DFT results

When Li (Im-3m) is measured, the bulk modulus is 12.4 GPa (from measured elastic constants). According to vdW-DF2, body-centered cubic metallic lithium has a bulk modulus B0 of 15 GPa.
At the r2SCAN level, La3CoGa2 (space group C2/c) shows a bulk modulus B0 of 56 GPa.
At the r2SCAN+U level, MgCoFeO4 (space group P4_122) shows a bulk modulus B0 of 194 GPa.
At the r2SCAN level, Ni7SnP2 (space group I4/mmm) shows a bulk modulus B0 of 193 GPa.
At the optB86b-vdW level, LaAuSb2 (space group P4/nmm) shows a bulk modulus B0 of 71 GPa.
Experimentally, MgCu2 (Fd-3m) has a bulk modulus of 87.99 GPa (298 K, adiabatic). At the rev-vdW-DF2 level, MgCu2 (space group Fd-3m) shows a bulk modulus B0 of 94 GPa.
Measurements on GeTe (R3m) find a bulk modulus of 38.7 GPa (rhombohedral, ceramic, 300 K, derived from ultrasonic sound velocities). At the LAK level, rhombohedral germanium monotelluride shows a bulk modulus B0 of 22 GPa.